compound; space group; theory; remark; result; lab value
CsCl-type CuPd; -; DFT-PBEsol; -; "isotropically averaged Drude plasma energy 5.711 eV; ρ_0λ averaged over transport directions 9.132 10⁻¹⁶ Ω m²"; -
Al3Ni; Pm-3m, no. 221; DFT-PBEsol; -; "isotropically averaged Drude plasma energy 7.434 eV; ρ_0λ averaged over transport directions 7.003 10⁻¹⁶ Ω m²; ΔE_mix vs. Fm-3m Al and Fm-3m Ni -200.4 meV atom⁻¹"; -
ruthenium (Ru); Fm-3m, no. 225; DFT-PBE; -; "isotropically averaged Drude plasma energy 10.37 eV; ρ_0λ averaged over transport directions 3.547 10⁻¹⁶ Ω m²; ν_VRH 0.254; longitudinal sound speed in the polycrystalline material 6.739 km s⁻¹; polycrystalline shear wave velocity 3.870 km s⁻¹; elastic Debye temperature θ_D 533.3 K"; "Ru (P63/mmc): product of resistivity and mean free path = 5.06 10⁻¹⁶ Ω m² (film, by Fuchs' model, Fuchs-Sondheimer fit of resistivity against thickness), longitudinal speed of sound = 6530 m/s, transverse speed of sound = 3668 m/s (polycrystal, 293 K); Ru (hcp, P63/mmc): Poisson's ratio = 0.25; Ru (hexagonal, P63/mmc): Debye temperature = 600 K"
CoNi2Al3; P-3m1; DFT-PBE; doubtful; "isotropically averaged Drude plasma energy 5.448 eV; free-carrier plasma energy in the c direction 5.474 eV"; -